Crystal  Space group  System  Theory  Result  observed
Hf3Ti2WN6  No. 6  -  PET-OMat-S (machine-learned potential)  bulk modulus 266 GPa  -
TiW  No. 221  (001) biaxial strain, ε∥ = +1%, ε⊥ = 0  revPBE  DOS within ~0.2 eV of EF 1.657 states/eV per atom; mean Fermi velocity ⟨vF⟩ 4.482 10⁵ m/s  -
La2CoO4  No. 139  (001) plane strained biaxially by +1.2%  PBEsol  DOS within ~0.2 eV of EF 0.405 states/eV per atom; spin polarisation of the electronic states near the Fermi level -63.48 %; max. atomic spin moment ms 1.425 μB; strain energy Es 2.835 meV per atom; avg. in-plane stress (+ = tension) 2.937 GPa  unstrained La2CoO4 (phase not stated): ordered moment 2.9 μB (single crystal, for Co, same in both magnetic phases, not corrected for zero-point reduction, neutron diffraction)
KSnSb  No. 186  -  PBEsol  average volume per atom 35.8 Å^3/atom  volume 35.89 Å³/atom (diffraction)
InAl2P2Sb  No. 156  in the unit cell of InAl2P2As  r2SCAN+D3(BJ)-ATM  calculated band gap Eg 0.80 eV  -
Cs2Fe2Cl3I3  No. 8  -  HSEsol  net spin moment 0.80 μB/atom  -
SrCaZr2O6  No. 123  -  PBE  electron effective mass m* 0.52 m₀  -
manganese selenide  No. 119  -  PBE  net spin moment 0.00 μB/atom  -